Calculated properties

Na₄HgP₂ [R3̄m] by the RPA on the volume (on PBEsol's orbitals) -> volume by the RPA 25.84 Å³ per atom; vs experimental value: volume 26.32 Å³/atom (diffraction)
MgCo2O4 [Fd-3m] by r2SCAN meta-GGA -> computed least direct gap 1.78 eV
BiNBr₃ [F222] by r2SCAN meta-GGA -> volume 41 Å³/atom
TiCu₂H [P4/nmm] by r2SCAN meta-GGA -> largest atomic moment 0.31 μB, magnetisation 0.16 T, size of the spin polarisation at Fermi level 15 %, lead of parallel spins over the best other order 1 meV per magnetic atom
Tl₂ZnSiSe₄ [I4̄2m] by HSEsol -> net magnetic moment 0.0 μB/atom
NpPt15Al4 [P3m1] by r2SCAN meta-GGA -> density 17.62 g/cm³, energy above competing phases 89 meV/atom, cohesive energy 5.88 eV/atom, states at Fermi level 0.73 per eV per atom
BaLuHgF₇ [I4mm] by r2SCAN meta-GGA -> formation energy -3.5 eV/atom
B9O [Cmcm] by r2SCAN meta-GGA -> density 2.57 g/cm³, energy above competing phases 13 meV/atom, cohesive energy 6.34 eV/atom
AuI [Pmma], spin polarization neglected by r²SCAN+rVV10 -> density 6.61 g/cm³, cohesive energy 2.53 eV/atom; vs experimental value: AuI (P42/ncm): density 8.25 g/cm³ (293 K, pycnometry), cohesive energy 501 kJ/mol, or 2.6 eV per atom (heats of formation)
Cs2CeCl4F2 [C2/m] by r²SCAN+rVV10 -> density 3.74 g/cm³, energy above competing phases 27 meV/atom, cohesive energy 4.27 eV/atom
Rh₇Ge [P6̄m2] by r2SCAN meta-GGA -> computed band gap 0.0 eV
Sr₃PbNiO₆ [R3̄c] by r2SCAN meta-GGA -> computed least direct gap 0.86 eV
ZnMoCl₄ [C2/c] by r²SCAN+U+rVV10 -> density 3.36 g/cm³, energy above competing phases 108 meV/atom
SiONH [Pna21] by r2SCAN meta-GGA -> net magnetic moment 0.0 μB/atom
CsTlWO₄ [Cm] by HSEsol -> computed least direct gap 4.80 eV, computed band gap with spin-orbit coupling 4.48 eV, density 6.43 g/cm³, energy above competing phases -5 meV/atom
TbPd₄Cd₃ [P4/mmm] by r2SCAN meta-GGA -> formation energy -0.6 eV/atom